{"compound": "WScGdO₆", "space_group": "Pna2₁", "method": "HSE", "formation enthalpy [eV per atom]": -3.07}
{"compound": "KSbSe₂", "space_group": "Cc", "method": "r²SCAN+rVV10", "formation enthalpy [eV per atom]": -0.78}
{"compound": "Zn₃Hg", "space_group": "Pm3̄m", "method": "r²SCAN", "formation enthalpy [eV per atom]": 0.14}
{"compound": "Pb₂Li₂O₅", "space_group": "C2/m", "system": "spin-restricted", "method": "r²SCAN", "formation enthalpy [eV per atom]": -1.35}
{"compound": "DyTiO2N", "space_group": "Pna21", "method": "MS2", "formation enthalpy [eV per atom]": -2.84}
{"compound": "GaCuPb₂O₄", "space_group": "P2₁/c", "method": "r²SCAN+U", "formation enthalpy [eV per atom]": -1.39}
{"compound": "SnThS", "space_group": "P4/nmm", "method": "r²SCAN+rVV10", "formation enthalpy [eV per atom]": -1.54}
{"compound": "Pr₂O₂S", "space_group": "I4/mmm", "experimental value": "Pr2O2S (P-3m1): formation enthalpy -1743 kJ/mol (powder, average of compiled experimental values)", "method": "r²SCAN+rVV10", "formation enthalpy [eV per atom]": -3.26}